Computed values

crystal & space group & system & functional & remark & result & measured \\
\hline
HfF2I2 & Cmmm & external pressure of 1.5 GPa & PET-OMAD-S+D3(BJ) (machine-learned potential) & without LO-TO splitting & highest optical phonon frequency at Γ 485 cm^-1 & - \\
fcc Au & - & - & rev-vdW-DF2 & - & cell volume per atom 17.5 Å³ per atom & volume = 16.96 Å³/atom (diffraction) \\
Zn5SSe2Te2 & Imm2 & - & PET-OMAD-S+D3(BJ) (machine-learned potential) & - & K_0 64 GPa & - \\
Sr2HfSnO6 & I4/m & -1% uniaxial strain along [110] & SevenNet-0+D3(BJ) (machine-learned potential) & - & cell volume per atom 13.5 Å³ per atom & - \\
TaNb2CO2 & Cm & +1.5% axial strain in the [010] direction & DFT-PBE & - & DOS within ~0.2 eV of E_F 0.523 states/eV per atom; total energy per atom referenced to zero strain 2.435 meV per atom; uniaxial stress (tension positive) 4.776 GPa & - \\
Cu2InGaO4 (copper indium gallium oxide) & P-6m2 & +1.5% axial strain along [0001] at fixed cross-section & r2SCAN+D4 & - & computed bandgap 0.69 eV & - \\
TiC (titanium carbide) & P63/mmc & - & DFT-PBE & - & DOS within ~0.2 eV of E_F 0.131 states/eV per atom & - \\
Au10CdSn & C2 & -1.5% biaxial strain in the (001) plane & DFT-PBEsol & - & distance from Cd to its farthest first-shell neighbor 2.929 angstrom; strain component in the direction normal to (001) 2.363 % & - \\